DFT (r2SCAN) run on CuNbO₃ in R3̄c, No. 167 finished: volume = 11.0 Å³ per atom; vs measured: CuNbO3 (C2/m): volume = 13.54 Å³/atom (diffraction)
CHGNet 0.3.0 (machine-learned potential) run on WP₂ in C2/m, No. 12 finished: volume = 14.9 Å³ per atom; vs measured: volume = 14.60 Å³/atom (diffraction)